Calculated properties

MgZnSn (space group P63/mmc); PBEsol; formation energy from the elements -0.1 eV/atom
Mo-Co-Ag compound Mo3Co3Ag (space group No. 160), under 8 GPa pressure; MACE-MPA-0 (machine-learned potential); volume per atom 14 Å^3/atom
Al8 As1 N2 P4 Sb1 (space group No. 38), -2.25% uniaxial deformation along [001]; LDA; near-Fermi-level density of states (DOS, window half-width ≈ 0.4 eV) 0.056 states/eV per atom
BiTe2 (bismuth telluride) (space group No. 12); HSE06; calculated smallest valence-to-conduction band gap at the same k-point 0.789 eV
Fe5Ga2Ge (iron gallium germanide) (space group No. 139); PBEsol; volume per atom 11 Å^3/atom
As1 Br2 Cl1 Sr3 (space group No. 123), +1% biaxial strain parallel to (001); LAK; volume per atom 35 Å^3/atom
LiCa2AgCl6 (lithium calcium silver chloride) (space group No. 146), +2% equibiaxial strain in (0001), other strain components zero; optPBE-vdW; electron effective mass m* 0.55 m_e
Al1 Ba1 F1 Te2 (space group No. 123); PBEsol; formation energy from the elements -1.6 eV/atom
OsRuRh8 (space group P2/m); r2SCAN; unit-cell parameter a 4.651 Å; lattice parameter b 2.685 Å; unit cell dimension c 11.10 Å; density ρ 13.48 g/cc; avg. NN distance rNN 2.668 Å; lattice angle β of the conventional cell 98.05 °
C1 Ge1 Pb2 (space group No. 160), +1.5% uniaxial deformation along [0001]; r2SCAN; unit-cell parameter a 4.076 Å; unit cell dimension c 21.16 Å; density ρ 8.162 g/cc; avg. NN distance rNN 2.433 Å; shortest Ge–X distance (X in the first shell) 2.672 Å; longest Ge–X distance (X = first-shell neighbor) 2.805 Å
plutonium monosulphide (PuS) (space group No. 221); SevenNet-0 (machine-learned potential); vL (polycrystal) 3.451 km/s; S-wave velocity of the polycrystalline material 1.553 km/s; ΘD (elastic) 188.2 K
niobium diphosphide (NbP2) (space group No. 12), -3% biaxial strain parallel to (010); HISS; volume per atom 15 Å^3/atom
SrAu4Sb4 (space group I4/m); r2SCAN; near-Fermi-level density of states (DOS, window half-width ≈ 0.2 eV) 0.244 states/eV per atom
tetragonal rutile tin(IV) oxide, -0.8% uniaxial deformation along [110]; HSE06; volume per atom 12 Å^3/atom [measured: unstrained SnO2 (P42/mnm): volume = 11.97 Å³/atom (diffraction)]
Hg1 S1 Se1 Zn1 (space group No. 156), -1.5% biaxial strain parallel to (10-10); vdW-DF-C09; energy relative to the unstrained structure 2.371 meV/atom; mean biaxial stress (tension positive) -1.134 GPa
Ti3Mo (space group Imma); v2-sregTM (remark: doubtful: the average over energy may be far from the value at the Fermi level itself, and can even change the other way); near-Fermi-level density of states (DOS, window half-width ≈ 0.2 eV) 1.165 states/eV per atom
Co2 Ge4 Ni2 Ti3 Zr1 (space group No. 6), under 4.5 GPa pressure; r2SCAN; near-Fermi-level density of states (DOS, window half-width ≈ 0.4 eV) 0.675 states/eV per atom
Al4NPAs2 (space group P-4m2); r2SCAN; volume per atom 18 Å^3/atom
C14H12O8S4 (space group No. 2), +1% biaxial strain parallel to (001); PET-OMat-S+D3(BJ) (machine-learned potential); volume per atom 11 Å^3/atom [measured: unstrained C14H12O8S4 (P-1): volume = 11.43 Å³/atom (100 K, diffraction)]
Br1 Cs1 Ge1 O6 (space group No. 149), lattice fixed to that of CsGeO6I; PBEsol; bulk elastic modulus 45 GPa
CoCl2, sheet; PBEsol; total magnetic moment per atom 1.0 μ_B/atom
B2 VRu (space group Pm-3m); LDA; near-Fermi-level density of states (DOS, window half-width ≈ 0.2 eV) 1.593 states/eV per atom; average vF 3.133 10⁵ m/s
U2TlSe6 (uranium thallium selenide) (space group No. 71); HSE06; near-Fermi-level density of states (DOS, window half-width ≈ 0.2 eV) 0.078 states/eV per atom; spin polarization near EF 7.48 %; highest spin moment of any atom 1.941 μB
S1 Se1 Zn2 (space group No. 36); r2SCAN+D4 (remark: doubtful: it includes the strain energy of another functional's geometry); ΔE vs. Pm order 1.960 meV/atom
Ta-W compound Ta6W (space group No. 148); EAM (force field); volume per atom 18 Å^3/atom
Al1 C2 Pb1 Sc4 (space group No. 187); r2SCAN; formation energy from the elements -0.7 eV/atom
copper(II) hexafluorozirconate (CuZrF6) (space group No. 148); PBEsol; total magnetic moment per atom 0.1 μ_B/atom
zinc metasilicate (ZnSiO3) (space group No. 38), lattice fixed to that of ZnGeO3; HSE06; calculated energy gap 4.5 eV
Ta4V2Ge5 (tantalum vanadium germanide) (space group No. 72); r2SCAN; calculated energy gap 0.0 eV
Ag1 S1 Se1 Y1 (space group No. 4), under 8 GPa pressure; LAK; directionally averaged hole effective mass (harmonic mean) 0.508 m_e
In3AuSb4 (indium gold antimonide) (space group No. 123); PBEsol; calculated energy gap 0.0 eV
Br1 Cl6 Cs1 Cu1 K1 (space group No. 131); r2SCAN-L (remark: doubtful: it includes the strain energy of another functional's geometry); ΔE vs. I-4m2 order 2.531 meV/atom